Simulation summary

rhombohedral TiF3 / rVV10 / calculated electronic band gap 0.00 eV
CsCdInTe3 [No. 15] / HSE06+D3 (remark: it relaxed far from the starting structure) / calculated minimum direct band gap 2.17 eV; vs experimental value: band gap 1.78 eV (direct)
Mg3Al2Si3O12 [No. 230], r²SCAN-relaxed geometry / G0W0 and the Bethe-Salpeter equation, for the lowest exciton, which may be dark or indirect / calculated Eg^opt 8.02 eV; vs experimental value: band gap 8.7 eV (pyrope, 300 K, normal-incidence specular reflectance)
wolframite-type MgWO4 [P2/c] / r²SCAN+rVV10 / unit-cell edge length a 4.668 Å / unit cell dimension b 5.666 Å / c 4.910 Å / lattice parameter β 90.44 °; vs experimental value: a = 4.689, b = 5.675, c = 4.928 Å (wolframite, powder x-ray diffraction, on the paper's own axes)
YSAG (Y3Sc2Al3O12) / hybrid DFT (HSE06) / calculated electronic band gap 6.13 eV; vs experimental value: band gap 6.0 eV (garnet, 298 K)
corundum-type Rh2O3 / r²SCANh / unit-cell edge length a 5.117 Å / c 13.838 Å; vs experimental value: a = 5.11, c = 13.83 Å (D5_1 type (corundum))
RbCaF3 [Pm-3m] / revPBE / unit-cell edge length a 4.590 Å; vs experimental value: a = 4.455 Å (cubic perovskite)
Pb3(B3O7)(NO3) [Pnma] / r²SCAN+rVV10, corrected for spin-orbit coupling / E_form -1.72 eV per atom
Rb5Li6B11O22 [C2] / r²SCAN+D3 / unit-cell edge length a 11.543 Å / unit cell dimension b 7.093 Å / c 13.618 Å / lattice parameter β 106.43 °
TlBiTe2 [No. 166], r2SCAN+rVV10 optimized structure / G0W0@r²SCAN / calculated electronic band gap 0.78 eV
Cs2KMnF6 [No. 225] / SCAN / net magnetization 0.40 μB/atom
Heusler Co2FeSi / HSE06+D3 / unit-cell edge length a 5.548 Å; vs experimental value: a = 5.66 Å (L2_1, single crystal, Laue diffraction)
chalcopyrite ZnSnAs2 / rev-vdW-DF2 / longitudinal sound velocity 4.23 km s⁻¹ / transverse acoustic velocity 2.39 km s⁻¹ / Debye temp. 265 K; vs experimental value: transverse speed of sound 2.49 km/s, Debye temperature 271 K (chalcopyrite)
Laves phase RbBi2 / r²SCANh / atomic volume 37.3 Å³/atom
tongbaite (Cr3C2) / HSE06+D3 / unit-cell edge length a 5.569 Å / unit cell dimension b 2.755 Å / c 11.565 Å; vs experimental value: a = 5.54, b = 2.833, c = 11.494 Å (diffraction, on the paper's own axes)
Mn3Sn [No. 194] / vdW-DF2 / E_form 0.21 eV per atom
ZrI3 [No. 59] / r²SCAN+D4 / atomic volume 39.8 Å³/atom; vs experimental value: ZrI3 (P63/mcm): volume 37.78 Å³/atom (diffraction)
pyrite-type MnTe2 [Pa-3] / PBE+D3 (remark: D3 may have made this false) / spin moment at the Mn site 2.57 Bohr magnetons; vs experimental value: ordered moment 5 μB (pyrite, for Mn)
Nb5Si3 [No. 140] / rev-vdW-DF2 / atomic volume 16.1 Å³/atom; vs experimental value: volume 16.03 Å³/atom (diffraction)
chalcopyrite CuGaSe2 / rVV10 / unit-cell edge length a 5.714 Å / c 11.343 Å; vs experimental value: a = 5.61 Å (chalcopyrite, 300 K)
Ag7PbP3S12 [No. 14] / DFT-PBEsol / atomic volume 20.8 Å³/atom; vs experimental value: volume 21.37 Å³/atom (293 K, diffraction)
YbCd6 [I23] / PBE+D3 / unit-cell edge length a 15.504 Å; vs experimental value: a = 15.638 Å (diffraction)
B6P [No. 166] / DFT (r2SCAN) / unit-cell edge length a 5.979 Å / c 11.834 Å; vs experimental value: a = 5.992, c = 11.861 Å (rhombohedral, ceramic, hexagonal setting, powder X-ray diffraction)
Y3Fe5O12 [No. 230] / rVV10 / net magnetization 0.25 μB/atom; vs experimental value: saturation moment per atom 0.25 μB (garnet)
IrS2 [No. 62], r²SCAN-relaxed geometry / G0W0@r²SCAN / calculated electronic band gap 1.02 eV; vs experimental value: optical gap 0.9 eV (orthorhombic, polycrystal, p-type)
Ba(N3)2 [No. 11] / PBE+D3 / total (electronic + ionic) dielectric constant 7.5; vs experimental value: static permittivity 7.7
LiN3 [No. 12] / B3LYP / calculated electronic band gap 5.36 eV
perovskite EuMnO3 / PBE0, Reuss's bound, as under hydrostatic pressure / bulk elastic modulus 149 GPa; vs experimental value: bulk modulus 170 GPa (orthorhombic perovskite, 300 K, synchrotron powder XRD in diamond anvil cell)
RbPb2Cl5 [P21/c] / r²SCAN0 / atomic volume 28.6 Å³/atom
wulfenite (PbMoO4) [I41/a] / DFT-PBEsol (remark: the highest polar mode's) / TO phonon wavenumber at the Brillouin zone centre 758 1/cm
jacobsite (MnFe2O4) / hybrid DFT (HSE06) / net magnetization 0.71 μB/atom; vs experimental value: saturation moment per atom 0.714 μB (spinel, 0 K)
SnGeS3 [No. 14] / HSE06+D3 / atomic volume 23.2 Å³/atom; vs experimental value: volume 24.47 Å³/atom (diffraction)